compound	symmetry	system	observed	method	remark	volume [Å³ per atom]
AgMg2AlS4	I-42m	-	-	r2SCAN+D4	-	21.7
ordered NiSn0.5Ge1.5	Pn-3m, no. 224	-	-	DFT (PBEsol)	-	16.4
Cs2KCuF6	Fm-3m	-	-	HSE06 hybrid DFT	-	18.4
MgCaLi2Br4Cl2	P1, no. 1	-1% uniaxial deformation along [010]	-	DFT (PBEsol)	-	23.9
KGaS2 (potassium gallium disulfide)	I4/mcm, no. 140	-	-	PET-OMAD-S (machine-learned potential)	-	22.5
Ir2RuVO8	Immm, no. 71	-	-	DFT (PBEsol)	doubtful	10.3
cubic barium silicide	-	ε_biax = -2.4% in the (001) plane	unstrained BaSi2 (P-3m1): volume = 25.20 Å³/atom (diffraction)	SOGGA	-	23.7
CSi3	P2/m, no. 10	-	-	DFT-LDA	-	14.5
SnKH	Ama2, no. 40	ε_biax = -3% in the (001) plane	-	r2SCAN meta-GGA	-	26.8
ordered ScBr2I0.5Cl0.5	Cm, no. 8	-	-	MACE-MPA-0+D3(BJ) (machine-learned potential)	-	31.0
ZnCN2 (zinc carbodiimide)	R-3m, no. 166	-	ZnCN2 (I-42d): volume = 13.16 Å³/atom (293 K, diffraction)	HSE06 hybrid DFT	-	10.8
SnAlMn	I4mm, no. 107	-	-	BEEF-vdW	-	15.7
YAu	Cmcm	-	YAu (Pm-3m): volume = 22.54 Å³/atom (diffraction)	r2SCAN+SOC	-	23.6
ordered Ba0.5Ca0.5AgAs	P-3m1, no. 164	-	-	PET-MAD-S 1.6 (machine-learned potential)	-	24.9
SnTi3	Pm-3m, no. 221	-	-	r2SCAN meta-GGA	-	17.9
Al2Ag2La	I4/mmm, no. 139	+1% uniaxial deformation along [110]	-	r2SCAN+D3(BJ)+SOC	-	21.2
PdPt2	I4/mmm, no. 139	-	-	optB88-vdW	-	15.6
Ni3Mo	R-3m, no. 166	-	Ni3Mo (Pmmn): volume = 11.90 Å³/atom (diffraction)	HSE06 hybrid DFT	doubtful: the cell isn't fully relaxed	12.3
LiInTe2 (lithium indium ditelluride)	P-3m1, no. 164	-	-	DFT (PBEsol)	-	26.1
ordered HfSn0.5Ge0.5O4	I-4m2, no. 119	-	-	r2SCAN meta-GGA	-	12.3
In3GaSe3S	Cm	-	-	r2SCAN+D3(BJ)	-	27.5
TiNbGe	I4/mmm	-	-	PET-OMat-S (machine-learned potential)	-	17.3
Cd2HgSSe2	P3m1, no. 156	-	-	DFT-LDA	-	26.2
ordered PbSe0.5Te0.5	R-3m, no. 166	-	-	DFT-LDA	-	29.5